First-principles data

1. Mn2CoGe in F-43m, -3% biaxial strain in the (001) plane, other dimensions held: HSE06 (remark: doubtful: the run may have ended in a false, metastable or unconverged electronic or spin state) magnetic moment 2.25 μB per atom [measured: unstrained Mn2CoGe (F-43m): saturation moment per atom 0.7475 μB (polycrystal, 5 K, SQUID)]
2. TaNi6Cd in P4/mmm: PBEsol D(E) averaged from about 0.2 eV below to about 0.2 eV above EF 0.872 states/eV per atom
3. WPd2Ag in P4/mmm, (001) biaxial strain, ε = +1.5%: MACE-MPA-0 (machine-learned potential) volume per atom 16.3 Å³ per atom
4. In3AuBi4 in I-42m, lattice parameters set to In3AuSb4 values: PBEsol (remark: without LO-TO splitting) top zone-centre optical mode 167 1/cm
5. RhPt5 in C2/m, uniaxial [100] strain of +2.4%: PBEsol min. optical phonon freq. at Γ (imag. as negative) 84.58 1/cm
6. ordered Si0.5Sn0.5 in P6_3mc, (0001) biaxial strain, ε = +2%: LDA volume per atom 27.5 Å³ per atom
7. KBeSb in P-6m2: PBEsol volume per atom 27.1 Å³ per atom
8. ordered Sc0.5Ga0.5N in R3m: optB88-vdW volume per atom 13.1 Å³ per atom
9. ordered Rb0.5K0.5O3 in C2/m: HSE03 D(E) averaged from about 0.2 eV below to about 0.2 eV above EF 0.998 states/eV per atom
10. SrCu2In2 in I4/mmm: LDA theoretical band-gap energy 0.00 eV
11. Ga3AlAs2Sb2 in Cmm2: r2SCAN (remark: without LO-TO splitting) top zone-centre optical mode 335 1/cm
12. Sc2ZnHfO6 in R3: HSE06 volume per atom 11.7 Å³ per atom
13. Ba2N2F in C2/c: HSE06 volume per atom 20.1 Å³ per atom
14. InGaAl2N4 in P-42m, (110) biaxial strain, ε = +0.8%: PBEsol theoretical minimum direct energy gap 1.774 eV
15. InGa4Al2Sb7 in R3m: PBE0+SOC theoretical minimum direct energy gap 1.100 eV
16. ordered Sn0.75Ge0.25Se in Cm, at a pressure of 1.5 GPa: PBEsol (remark: doubtful) average electronic part of the relative permittivity 13.83, n_avg (long-wavelength limit, mean over directions) 3.719